First-principles data

Compound, Space group, System, measured, Theory, Remark, Result
BaSrNF, R3m, "(11-20) surface, 3.8 Å film", -, HSE06@PBE, -, electron affinity χ 1.34 eV
rutile GeO2(1 0 0) slab, -, thickness t = 4.4 Å, -, GGA-PBE, -, ionization potential 8.53 eV
rhombohedral LaFeO3, R-3c, -, "LaFeO3 (Pnma): ordered moment 3.77 μB (powder, for Fe, time-of-flight neutron diffraction)", DFT-LDA, -, largest local magnetic moment (spin contribution) 3.879 μB
CdHgS2, P63mc, "selenium at the sulfur position (next to 3 Cd and 1 Hg), 1 out of 16", -, SevenNet-0 (machine-learned potential), -, substitutional energy 0.00 eV
Ni3Sn-type Ni3Zr, -, "neutral zirconium on the nickel site, 24 atoms/cell", -, DFT-LDA, -, N(E) within ~0.4 eV of EF 0.549 states/eV per atom
LaO6Sc2Y, I-42m, -, -, GGA-PBEsol, -, volume 12.6 Å³/atom
AuVZn2(1 1 0) slab, P4/mmm, thickness t = 7.7 Å, -, GGA-PBEsol, -, N(E) within ~0.2 eV of EF 0.539 states/eV per atom
AsGaInN, R3m, -, -, PW91, -, N(E) within ~0.2 eV of EF 0.299 states/eV per atom
As2Cu4Sr, R-3m, "lutetium at the strontium position, 1 out of 4", -, r2SCAN meta-GGA, -, substitutional energy 0.41 eV
CSi7(11-20) slab, R3m, thickness t = 7.3 Å, -, PET-OMat-S (machine-learned potential), -, surface formation energy 1.06 J/m^2
Cl2Zn, R-3m, "two-dimensional crystal, layer count 1", -, HSE06@PBE, -, electron affinity χ 2.83 eV
Sb4SeTe5, P-1, "neutral selenium self-interstitial, 30-atom supercell, referenced to the pure elements", -, MACE-MPA-0 (machine-learned potential), -, formation enthalpy 0.94 eV
MoP3TaW, P3m1, -, -, DFT-LDA, -, N(E) within ~0.4 eV of EF 0.407 states/eV per atom
AlO3Sc(11-20) slab, R3c, thickness t = 7.6 Å, -, RPBE, doubtful: it includes the strain energy of another functional's geometry, surface formation energy 1.11 J/m^2
MnP-type GePt(0 0 1) slab, Pnma, thickness t = 12.1 Å, -, r2SCAN meta-GGA, -, N(E) within ~0.2 eV of EF 0.309 states/eV per atom
Ru2PAs, Pmc21, "(010) surface, 6.5 Å film", -, GGA-PBE, -, average nearest-neighbor distance ⟨dNN⟩ 2.257 angstrom; geometric slab thickness excluding atomic radii 5.203 angstrom; shortest interatomic distance 2.178 angstrom
MoN3W2, P-6m2, "neutral boron interstitial defect, biaxially strained by +2% in the (0001) plane, supercell of 24 atoms, pure-element chemical potentials", -, GGA-PBEsol, -, formation enthalpy 1.30 eV
rutile-type Br2Ca(0 0 1) slab, P42/mnm, thickness t = 6.6 Å, -, SCAN, -, theoretical band gap 4.68 eV
α-quartz O2Si(0001) slab, -, thickness t = 9.1 Å, O2Si (amorphous): electron affinity 0.9 eV (298 K), PBE+D3, -, electron affinity χ 4.60 eV
Ga2InN3, I-4m2, "neutral gallium vacancy, +2% biaxial epitaxial strain on (001) (ordered-phase indexing), 30-atom simulation cell", -, GGA-PBEsol, -, net spin magnetization integrated over the cell 3 μB; largest local magnetic moment (spin contribution) 0.446 μB
CoGeNiSi, P21, -, -, GGA-PBE, -, N(E) within ~0.2 eV of EF 0.472 states/eV per atom
CdMgO4Zn2(11-20) slab, P3m1, thickness t = 8.2 Å, -, DFT-LDA, -, electron affinity χ 4.79 eV
cubic SZn(1 1 0) slab, -, thickness t = 7.6 Å, "ionisation energy 7.5 eV ((110) face, photoemission)", GGA-PBEsol, -, ionization potential 6.05 eV
LaNaO6Ti2, I-42m, "niobium at the titanium position, 25% Nb substitution", -, GGA-PBEsol, -, theoretical largest Eg near the Fermi energy 2.296 eV; theoretical energy of the lowest unoccupied state relative to the highest occupied state 0.000 eV
BaBiLi(10-10) slab, P-62m, thickness t = 14.5 Å, -, GGA-PBEsol, -, electron affinity χ 2.22 eV
AgAuNi2(0 1 0) slab, C2/m, thickness t = 6.9 Å, -, GGA-PBE, -, surface formation energy 1.17 J/m^2
W2SSe3, P3m1, "Cl substituting for Se (site 2 of 3), 1 in 12", -, GGA-PBE, doubtful: the cell may not be fully relaxed, net spin magnetization integrated over the cell 0.260 μB; largest local magnetic moment (spin contribution) 0.072 μB
MgCdZnTe3, P63mc, -, -, DFT-LDA, -, theoretical band gap 0.86 eV
AgCaP, P-62m, "neutral calcium self-interstitial, 27 atoms/cell", -, GGA-PBE, -, maximum atomic displacement in the host lattice 1.410 angstrom
CaPdPb, P-62m, "Au substituting for Pd (next to 3 Ca and 6 Pb), 11.1% Au", -, GGA-PBEsol, -, lattice parameter a 7.834 angstrom; cell parameter along the c axis 3.875 angstrom; mean distance between the dopant and its 9 nearest neighbours 2.988 angstrom; volume change per atom 1.318 %
Cd3SSeTe, P3m1, "neutral cadmium self-interstitial, -1.5% biaxial strain in the (0001) plane of the ordered structure, 24-atom supercell, referenced to the pure elements", -, r2SCAN+D4, doubtful: it includes the strain energy of another functional's geometry, formation enthalpy 2.32 eV
w-BN(11-20) slab, -, thickness t = 5.1 Å, "BN (hexagonal (h-BN), P63/mmc): smallest direct gap 6.45 eV (film, doped, 300 K, photocurrent excitation spectroscopy)", HSE06@PBE, -, theoretical smallest valence-to-conduction band gap at the same k-point 5.430 eV